Computed values

Within HSEsol, ordered Li$_{2}$CdSn$_{0.5}$Ge$_{0.5}$O$_{4}$ [Pm] is found to have a calculated bandgap of 3.67 eV.
Experimentally, V2O5 (Pmmn) has a band gap of 2.23 eV. V2O5 [P4/n] was studied in r2SCAN, where its calculated bandgap equals 1.51 eV.
Within HSE06, Bi$_{3}$KLi$_{2}$Pt$_{2}$Rh$_{2}$Te$_{2}$Zr$_{3}$ [P$\bar{4}$m2] is found to have a calculated bandgap of 0.07 eV.
Bi$_{15}$La$_{32}$RuSb$_{15}$Te [Pm$\bar{3}$m] was studied in r²SCAN+rVV10, where its calculated bandgap equals 0.00 eV.
Experiment gives PdTe (P63/mmc) a band gap of 0 eV (NiAs type, a metal, no gap). Within HSE06, kotulskite (PdTe) is found to have a calculated bandgap of 0.00 eV.
Within HSE06, As$_{4}$Ba$_{4}$O$_{3}$Zn$_{5}$ [I$\bar{4}$m2] is found to have a calculated bandgap of 0.89 eV.
Within HSE06, Ga2Mo3O12 [R-3] is found to have a calculated bandgap of 5.13 eV.
Within r²SCAN+rVV10, AsGaMgS [R3m] is found to have a calculated bandgap of 1.62 eV.
Ge$_{2}$Mo$_{4}$Sc$_{2}$Si$_{2}$Y [Immm] was studied in r2SCAN, where its calculated bandgap equals 0.00 eV.
In experiments on GeO2 (amorphous), the optical gap is 5.6 eV (absorption edge, fused glass). GeO$_{2}$ [R$\bar{3}$] was studied in HSE06, where its calculated bandgap equals 5.67 eV.
Within r²SCAN+rVV10, Os5Ga2Si6 [I4122] is found to have a calculated bandgap of 0.79 eV.
Ga$_{2}$S$_{2}$Se$_{2}$Zr [R3m] was studied in HSE06, where its calculated bandgap equals 1.08 eV.
Measurements on RuSi (P213) find a band gap of 0.31 eV (activated resistivity). Within r²SCAN+rVV10, CsCl-type RuSi [Pm$\bar{3}$m] is found to have a calculated bandgap of 0.00 eV.
Within HSE06, Cu$_{7}$MgV$_{10}$ [C2/m] is found to have a calculated bandgap of 0.00 eV.
AcZrO2N [Pc] was studied in DD-RSH-CAM with spin-orbit coupling, where its calculated bandgap equals 4.00 eV.
Experiment gives HgTe (phase not stated) a band gap of 0.0 eV (zero-gap material). cinnabar HgTe [P3$_{1}$21] (start: HSE06) was studied in GW (G0W0 from HSE06), where its calculated bandgap equals 1.07 eV.